First-principles data

MACE-MPA-0 (machine-learned potential) gives ordered Ba₀.₅Ca₀.₅NbO₃ (space group Pmm2) (remark: without LO-TO splitting) a highest Γ-point phonon frequency of 588 cm^-1.

MACE-MPA-0 (machine-learned potential) predicts that YScN₂ (space group P4/mmm) (remark: without LO-TO splitting) has a highest Γ-point phonon frequency of 518 cm^-1.

DFT (PBEsol) predicts that CuPt-ordered Ga2PAs (space group R3m) (remark: without LO-TO splitting) has a highest Γ-point phonon frequency of 357 cm^-1.

DFT (LDA) predicts that Ag₃Sb (space group Pmm2) (remark: without LO-TO splitting) has a highest Γ-point phonon frequency of 174 cm^-1.

Measurements on unstrained Al2O3 (corundum, R-3c) find a highest zone-centre phonon of 751 cm⁻¹ (ceramic, Raman backscattering). DFT (PBE) gives corundum (alumina) (under biaxial strain of -1.2% in the (0001) plane) (remark: without LO-TO splitting) a highest Γ-point phonon frequency of 737 cm^-1.

MACE-MPA-0 (machine-learned potential) gives Co8GeSi7 (space group Cm) (remark: without LO-TO splitting) a highest Γ-point phonon frequency of 387 cm^-1.

Experimentally, unstrained GeO2 (rutile, P42/mnm) has a highest zone-centre phonon of 870 cm⁻¹ (single crystal, nonpolarized backscattering Raman). DFT (PBEsol) predicts that rutile germanium dioxide (uniaxially strained by +2% along [001]) (remark: without LO-TO splitting) has a highest Γ-point phonon frequency of 814 cm^-1.

As measured, MgTiO3 (R-3) has a highest zone-centre phonon of 714 cm⁻¹ (powder, 293 K, Raman spectroscopy). rigid-ion Morse (force field) gives lithium niobate-type magnesium titanate (remark: without LO-TO splitting) a highest Γ-point phonon frequency of 822 cm^-1.